{"compound": "rock-salt SnTe", "system": "uniaxial strain ε = +3% along [110]", "measured": "unstrained SnTe (Fm-3m): volume = 31.55 Å³/atom (diffraction)", "method": "DFT-LDA", "average volume per atom [Å3/atom]": 30.9}
{"compound": "K2YBiS4", "space_group": "No. 10", "system": "uniaxial strain ε = +2.25% along [100]", "method": "HSE06 hybrid DFT", "average volume per atom [Å3/atom]": 26.9}